[DFT-r2SCAN] Mn3Co4Al (space group I4/mmm, #139), (213) slab: surface formation energy = 2.49 J/m²
[r2SCAN+rVV10] double perovskite LiLa2RuO6: mean atomic volume = 12.1 Å3/atom; vs lab value: volume = 12.20 Å³/atom (diffraction)